Computed values

[DFT (PBEsol)] CoCuAl5 (Cm), -0.5% biaxial strain in the (010) plane: density of states within about 0.2 eV of the Fermi level = 0.437 states/eV per atom, energy relative to the unstrained cell = 0.346 meV/atom, mean in-plane stress, positive in tension = -0.652 GPa
[DFT (PBEsol)] LuTe (lutetium monotelluride) (Fm-3m, #225), same cell size and shape as LuSe: density of states within about 0.2 eV of the Fermi level = 0.408 states/eV per atom, mean Fermi velocity = 9.942 10⁵ m/s, shear modulus (Hill average) = 44.17 GPa, Young's modulus (Hill average) = 122.0 GPa, elastic constant C11 = 446.5 GPa, elastic constant C12 = 33.56 GPa
[DFT (PBEsol)] delta-titanium dihydride (Fm-3m, #225), (110) plane strained biaxially by -0.75%: density of states within about 0.2 eV of the Fermi level = 0.552 states/eV per atom, mean Fermi velocity = 1.941 10⁵ m/s, mean in-plane stress, positive in tension = -0.375 GPa
[DFT (PBEsol)] BiO6Pb2Ti (Fm-3m, #225), at 4 gigapascals: density of states within about 0.2 eV of the Fermi level = 0.198 states/eV per atom
[r2SCAN meta-GGA] Ag5HfSn2 (Pmm2, #25), (100) plane strained biaxially by -1%: density of states within about 0.2 eV of the Fermi level = 0.393 states/eV per atom, energy relative to the unstrained cell = 1.930 meV/atom, mean in-plane stress, positive in tension = -1.464 GPa
[DFT (PBE)] TiAs (titanium monoarsenide) (Fm-3m, #225), (001) plane strained biaxially by -4.5%: density of states within about 0.2 eV of the Fermi level = 0.717 states/eV per atom, mean Fermi velocity = 4.652 10⁵ m/s, energy relative to the unstrained cell = 78.76 meV/atom, mean in-plane stress, positive in tension = -17.98 GPa
[WC] NbRu2Ti (P4/mmm, #123), (001) plane strained biaxially by +2%: density of states within about 0.2 eV of the Fermi level = 0.918 states/eV per atom, mean Fermi velocity = 3.489 10⁵ m/s
[AM05] D022 NbPd3 (I4/mmm): density of states within about 0.2 eV of the Fermi level = 0.469 states/eV per atom, mean Fermi velocity = 4.538 10⁵ m/s
[DFT-LDA] CoFeNi (Imm2, #44), (001) plane strained biaxially by +3%: density of states within about 0.2 eV of the Fermi level = 1.303 states/eV per atom, mean Fermi velocity = 2.293 10⁵ m/s, spin polarisation near the Fermi level = -72.96 %, largest spin moment on one atom = 2.575 μB
[DFT (PBE)] Ag3CuNi2Sn2 (P-4m2, #115), +0.8% [100] uniaxial strain: density of states within about 0.2 eV of the Fermi level = 0.450 states/eV per atom, energy relative to the unstrained cell = 0.180 meV/atom, uniaxial stress, positive in tension = 0.403 GPa
[DFT (PBE)] Al2NiRu (P4/mmm, #123), sheared by +1.5% between the [100] and [001] axes: density of states within about 0.2 eV of the Fermi level = 0.351 states/eV per atom, mean Fermi velocity = 5.296 10⁵ m/s, energy relative to the unstrained cell = 0.948 meV/atom, shear stress = 1.573 GPa
[DFT (PBEsol)] MoW (R-3m, #166), at 6 gigapascals: density of states within about 0.2 eV of the Fermi level = 0.749 states/eV per atom, mean Fermi velocity = 6.929 10⁵ m/s
[PW91] Fe3In (Pm-3m, #221): density of states within about 0.2 eV of the Fermi level = 0.512 states/eV per atom, mean Fermi velocity = 2.938 10⁵ m/s, spin polarisation near the Fermi level = -57.25 %, largest spin moment on one atom = 2.448 μB
[WC] IrNi3Si4 (Pm): density of states within about 0.2 eV of the Fermi level = 0.275 states/eV per atom
[DFT (PBE)] L10 iron palladium: density of states within about 0.2 eV of the Fermi level = 0.615 states/eV per atom, spin polarisation near the Fermi level = -57.30 %, largest spin moment on one atom = 2.860 μB; vs measured: ordered moment = 3.01 μB (for Fe, extrapolated from room temperature to 0 K, by neutron diffraction)
[DFT (PBE)] Ge2Ni3PtSi2 (Pm, #6): density of states within about 0.2 eV of the Fermi level = 0.335 states/eV per atom
[DFT (PBEsol)] MnNi6Pt (Pmm2, #25): density of states within about 0.2 eV of the Fermi level = 1.391 states/eV per atom, spin polarisation near the Fermi level = -55.33 %, largest spin moment on one atom = 3.291 μB
[r2SCAN meta-GGA] Ti3V2N5 (R-3m), at 5 GPa (remark: doubtful): density of states within about 0.2 eV of the Fermi level = 0.478 states/eV per atom
[WC] CN2Nb2Ti (I4mm, #107), sheared by +2.25% between the [001] and [100] axes: density of states within about 0.2 eV of the Fermi level = 0.407 states/eV per atom
[optB86b-vdW] C2NbTa (P4/mmm, #123): density of states within about 0.2 eV of the Fermi level = 0.343 states/eV per atom, mean Fermi velocity = 8.479 10⁵ m/s
[DFT (PBE)] C5Nb4V (R-3m, #166): density of states within about 0.2 eV of the Fermi level = 0.426 states/eV per atom
[r2SCAN meta-GGA] NiSiTi (P-62m, #189), same cell size and shape as TiNiGa: density of states within about 0.2 eV of the Fermi level = 0.877 states/eV per atom
[DFT (PBE)] As4Mg3Pd3 (P-43m, #215) (remark: doubtful): density of states within about 0.2 eV of the Fermi level = 0.536 states/eV per atom
[DFT (PBEsol)] CoPd (Pm-3m, #221): density of states within about 0.2 eV of the Fermi level = 1.635 states/eV per atom, mean Fermi velocity = 2.394 10⁵ m/s, spin polarisation near the Fermi level = -88.18 %, largest spin moment on one atom = 2.025 μB, energy relative to the P-6m2 structure = 103.9 meV/atom; vs measured: CoPd (phase not stated): ordered moment = 1.97 μB (for Co, neutron diffraction)
[WC] W2NiCuAl4 (P4/mmm): density of states within about 0.2 eV of the Fermi level = 0.809 states/eV per atom
[DFT (PBEsol)] C3Ta2V (P-6, #174): density of states within about 0.2 eV of the Fermi level = 0.489 states/eV per atom
[rev-vdW-DF2] NbO6Sr2Ti (P4/mmm, #123), (110) plane strained biaxially by +3% (remark: doubtful: the k-mesh, or the interpolation on it, may be too coarse): density of states within about 0.2 eV of the Fermi level = 0.202 states/eV per atom
[BLYP] In2LiSn (Fm-3m, #225): density of states within about 0.2 eV of the Fermi level = 0.670 states/eV per atom
[rev-vdW-DF2] MoS3SeTa (P3m1, #156), (0001) plane strained biaxially by +3%: density of states within about 0.2 eV of the Fermi level = 0.441 states/eV per atom, energy relative to the unstrained cell = 25.95 meV/atom, mean in-plane stress, positive in tension = 6.733 GPa
[RPBE] Ge2VZn2 (Imm2, #44): density of states within about 0.2 eV of the Fermi level = 0.278 states/eV per atom, spin polarisation near the Fermi level = -8.47 %, largest spin moment on one atom = 2.633 μB
[DFT (PBE)] WP2 (C2/m), +1% biaxial strain in the (010) plane, other dimensions held: density of states within about 0.2 eV of the Fermi level = 0.280 states/eV per atom
[DFT-LDA] MoReS4 (P-6m2), at 2 GPa: density of states within about 0.2 eV of the Fermi level = 0.503 states/eV per atom